DFT (r2SCAN) run on sinoite (Si2N2O) finished: volume = 11.9 Å³ per atom [observed: volume 11.81 Å³/atom (diffraction)]
PBE+D3(BJ) run on ordered K4Sb2.5P0.5 (Cm) finished: volume = 37.2 Å³ per atom